Task: estimate the r2SCAN meta-GGA result for Ta$_{2}$NbCo$_{9}$ (R$\bar{3}$m).
Answer: theoretical band-gap energy 0.00 eV

Task: estimate the HSE06 hybrid DFT result for PON (I212121).
Answer: theoretical band-gap energy 6.74 eV

Task: estimate the HSE06 hybrid DFT result for Ca2Ga2O2Se3 (Pbcn).
Answer: theoretical band-gap energy 2.89 eV

Q: What does r2SCAN meta-GGA give for LiNbO3-type lithium tantalate?
A: The theoretical band-gap energy is 4.31 eV.
In the lab, it shows a band gap of 4.7 eV.

Q: What does G0W0 with spin-orbit coupling give for Ra$_{3}$Se$_{2}$O$_{9}$ (P6$_{3}$/mmc)?
A: The theoretical band-gap energy is 4.57 eV.

Q: What does r2SCANh give for Ag$_{8}$HfGe$_{3}$Se$_{4}$S$_{8}$ (Cm)?
A: The theoretical band-gap energy is 1.56 eV.

Q: What does HSE06 hybrid DFT give for MnTa$_{4}$C$_{2}$S$_{4}$ (R$\bar{3}$m)?
A: The theoretical band-gap energy is 0.00 eV.

Q: What does HSE06 hybrid DFT give for K$_{3}$TcN$_{3}$ (P2$_{1}$/c)?
A: The theoretical band-gap energy is 2.34 eV.

Q: What does HSE06 hybrid DFT give for La10Bi8O27 (P1)?
A: The theoretical band-gap energy is 2.31 eV.

Q: What does r2SCAN meta-GGA give for Zr3RuSi3 (Pnma)?
A: The theoretical band-gap energy is 0.00 eV.

Q: What does PBE0 give for LiBa$_{4}$CaSi$_{8}$B$_{4}$O$_{28}$ (Cm)?
A: The theoretical band-gap energy is 2.58 eV.

Q: What does HSE06 hybrid DFT give for K$_{2}$MgSnTe$_{4}$ (I$\bar{4}$2m)?
A: The theoretical band-gap energy is 1.75 eV.

Q: What does r2SCAN+rVV10 give for Cs2Cd3Te4 (Ibam)?
A: The theoretical band-gap energy is 2.17 eV.
Experiment gives Cs2Cd3Te4 (Ibam) a band gap of 2.45 eV (single crystal, direct, undoped).

Task: estimate the evGW0 result for HgCd$_{4}$Te$_{5}$ (R3m).
Answer: theoretical band-gap energy 1.16 eV
Experimentally, HgCd4Te5 (alloy, F-43m) has a band gap of 1.05 eV (300 K, optical transmission).

Q: What does G0W0 with spin-orbit coupling give for Mg$_{2}$CdS$_{3}$ (Fdd2)?
A: The theoretical band-gap energy is 4.23 eV.

Task: estimate the r2SCAN+rVV10 result for Ga$_{3}$V(NO$_{2}$)$_{4}$(NO$_{3}$)$_{16}$ (C2).
Answer: theoretical band-gap energy 0.77 eV